Computed values

crystal; space group; system; functional; remark; result; experiment
ScAuGe; P63mc; -3% biaxial strain in the (0001) plane; GGA-PBEsol; -; "lattice constant a 4.181 Å; lattice constant c 6.970 Å; density 9.901 g/cm³; mean distance to the nearest neighbour 2.605 Å; shortest distance from Ge to its first shell of neighbours 2.516 Å; longest distance from Ge to its first shell of neighbours 3.200 Å"; unstrained ScAuGe (P63mc): a = 4.308 Å (Guinier powder X-ray diffraction)
cubic BaSnO₃; #221; at 10 GPa; rigid-ion Morse (force field); -; volume 13.3 Å³/atom; BaSnO3 (Pm-3m) at ambient pressure: volume 13.87 Å³/atom (diffraction)
vacancy-ordered double perovskite Rb₂PtCl₆; -; -; GGA-PBEsol; -; computed smallest direct gap 1.765 eV; -
NaInSe2; R-3m; at 1 GPa; PET-OMAD-S (machine-learned potential); -; volume 23.3 Å³/atom; NaInSe2 (R-3m) at ambient pressure: volume 23.79 Å³/atom (diffraction)
Heusler TiRu₂Al; -; in the unit cell of WRu₂Al; GGA-PBE; -; "density of states within about 0.2 eV of the Fermi level 0.925 states/eV per atom; mean Fermi velocity 3.232 10⁵ m/s"; -
Zr2Ag; I4/mmm; +0.75% biaxial strain in the (001) plane; GGA-PBEsol; -; strain normal to the (001) plane -1.111 %; -
tin zirconium selenide (SnZrSe₄); #82; -; PET-OMAD-S (machine-learned potential); -; bulk modulus 11 GPa; -
W; Im-3m; -; GGA-PBE; -; bulk modulus 313 GPa; bulk modulus 311.5 GPa (273 K, adiabatic, from single-crystal elastic constants)
TiRu₂Ta intermetallic; #123; -; r²SCAN; -; "density of states within about 0.2 eV of the Fermi level 0.769 states/eV per atom; mean Fermi velocity 3.547 10⁵ m/s; shear modulus (Hill average) 91.15 GPa; Young's modulus (Hill average) 243.8 GPa; elastic constant C11 372.8 GPa; elastic constant C12 178.3 GPa"; -
hexagonal MgB₂; -; at 5 GPa; GGA-PBEsol; -; change in volume -3.143 %; -
c-BP; -; uniaxial ε_[001] = +2.4%, ε_⊥ = 0; GFN1-xTB (tight binding); -; "hole mass (harmonic mean over directions) 0.232 m_e; energy relative to the unstrained cell 6.412 meV/atom; uniaxial stress, positive in tension 7.061 GPa"; -
NbP; P-6m2; -; vdW-DF-C09; -; volume 15.8 Å³/atom; -
KNa2CuO2; I4mm; at 8 GPa; r²SCAN; -; "lattice constant a 4.409 Å; lattice constant c 8.788 Å; density 3.511 g/cm³; mean distance to the nearest neighbour 2.068 Å; shortest distance from O to its first shell of neighbours 1.762 Å; longest distance from O to its first shell of neighbours 1.763 Å"; -
aluminum indium nitride (AlInN₂); #166; -; GGA-PBE; -; electron effective mass 0.19 m_e; -
ScOs₂ intermetallic; #194; -; PET-OMAD-S (machine-learned potential); without LO-TO splitting; highest zone-center phonon 259 cm-1; -
layered LiCoO₂; #166; +1.5% (0001) biaxial strain; GGA-PBEsol; -; strain normal to the (0001) plane -0.982 %; -
rock-salt NaBr; -; uniaxial strain ∥ [001]: +2%; HSE06@PBE; -; computed band gap 5.26 eV; unstrained NaBr (NaCl structure, Fm-3m): band gap 7.5 eV (approximate value)
Heusler LuPd₂In; #225; -; GGA-PBEsol; -; "density 11.51 g/cm³; mean distance to the nearest neighbour 2.866 Å; lattice constant a 6.619 Å; mean distance from the In site to its 8 nearest neighbours 2.866 Å"; a = 6.635 Å (powder X-ray diffraction)
lanthanum lutetium vanadium oxide (LaLuV₂O₈); #119; -; r²SCAN; doubtful; hole mass (harmonic mean over directions) 1.596 m_e; -
potassium zinc antimonide (KZnSb); #187; +4.5% biaxial strain in (0001), no Poisson relaxation; PBE0; -; computed band gap 1.44 eV; -
AlNbCO; #156; -; MACE-MPA-0 (machine-learned potential); without LO-TO splitting; highest zone-center phonon 716 cm-1; -
zinc mercury telluride (Zn₃HgTe₄); #215; -; GGA-PBE; -; volume 31.2 Å³/atom; -
GeSSe; P3m1; -0.5% uniaxial strain along [0001]; LDA; -; volume 20.0 Å³/atom; -
CsCl-type CsI; #221; -; LDA; -; volume 42.8 Å³/atom; volume 47.62 Å³/atom (diffraction)
α-GeTe; R3m; -3% uniaxial strain along [1-100], other dimensions held; PBEsol0; -; computed band gap 0.92 eV; unstrained GeTe (R3m): optical gap 0.5 eV
InAl₃P₂As₂; #115; -; PBE0; -; computed band gap 2.73 eV; -
Li₂CaGeO₄; #121; +4.5% (001) biaxial strain; GGA-PBE; -; volume 11.8 Å³/atom; unstrained Li2CaGeO4 (I-42m): volume 10.89 Å³/atom (diffraction)
AgAu intermetallic; #123; -; GGA-PBE; -; "density of states within about 0.4 eV of the Fermi level 0.276 states/eV per atom; energy of mixing from Au and Ag in the Fm-3m structure -61.70 meV/atom"; -
Cu2O; Pn-3m; +1.5% uniaxial strain along [001]; rigid-ion Morse (force field); without LO-TO splitting; highest zone-center phonon 716 cm-1; unstrained Cu2O (cuprite, Pn-3m): highest zone-centre phonon 605 cm⁻¹ (single crystal, infrared reflectance with Kramers-Kronig transformation)
B3 BeS; -; at 9 GPa; GW (G0W0@PBE); -; computed band gap 4.21 eV; BeS (F-43m) at ambient pressure: band gap 5.5 eV
Ti₂AlC MAX phase; #194; -; SevenNet-0 (machine-learned potential); -; formation energy -0.78 eV/atom; -
C; R-3m; +2.4% biaxial strain in the (0001) plane; GFN1-xTB (tight binding); -; volume 9.0 Å³/atom; unstrained C (Fd-3m): volume 5.67 Å³/atom (303 K, diffraction)